Task: estimate the PET-OMat-S (machine-learned potential) result for Ti<sub>2</sub>Cr in I4/mmm.
Answer: formation energy 0.03 eV per atom

Q: What does r2SCAN meta-GGA give for InBiSe<sub>2</sub> in R-3m?
A: The shear modulus (Hill average) is 22.49 GPa, the Young's modulus (Hill average) is 56.36 GPa, the elastic constant C11 is 77.07 GPa, the elastic constant C12 is 21.82 GPa, the elastic constant C13 is 27.30 GPa and the elastic constant C33 is 44.47 GPa.

Task: estimate the r2SCAN meta-GGA result for LaTaFeSn<sub>2</sub> in Cmmm (superlattice, 2/2 stacking).
Answer: formation energy -0.21 eV per atom

Task: estimate the HSE06 hybrid DFT result for Mg<sub>2</sub>PdCu<sub>3</sub> in R-3m (remark: doubtful: it includes the strain energy of another functional's geometry).
Answer: formation energy -0.32 eV per atom

Task: estimate the TPSS result for a free-standing 2D crystal of PbAt<sub>2</sub> (bilayer, one layer rotated by 180°, At over deeper-lying At).
Answer: ionization energy 5.79 eV

Task: estimate the DFT-LDA result for MnCu<sub>5</sub> in Amm2 (remark: not the ground state).
Answer: magnetic moment 0.61 μB per atom

Q: What does PET-OMat-S (machine-learned potential) give for RuWCo<sub>2</sub> in Pmm2 (superlattice, 3/3 stacking)?
A: The formation energy is 0.05 eV per atom.

Task: estimate the EAM (force field) result for Co<sub>3</sub>Ni<sub>3</sub>Cu<sub>2</sub> in Pmm2 (superlattice, 1/1 stacking).
Answer: volume 11.3 Å³ per atom

Task: estimate the MACE-MPA-0 (machine-learned potential) result for TiIrRh in P2/c (superlattice, 2/2 stacking).
Answer: volume 14.6 Å³ per atom

In the lab, Ti3Al (P63/mmc) shows a formation enthalpy of -0.26 eV/atom.
Q: What does r²SCAN+SOC give for Ti3Al in P63/mmc (remark: doubtful: it includes the strain energy of another functional's geometry)?
A: The formation energy is -0.31 eV per atom.

Q: What does OFR2 give for a free-standing 2D crystal of Ta<sub>2</sub>CSeTe (bilayer, 0° twist, Te atop C)?
A: The density of states within about 0.2 eV of the Fermi level is 0.197 states/eV per atom.

Task: estimate the HSE06 hybrid DFT result for Mg<sub>2</sub>Zn<sub>2</sub>SSe<sub>3</sub> in Cm.
Answer: calculated band gap 2.90 eV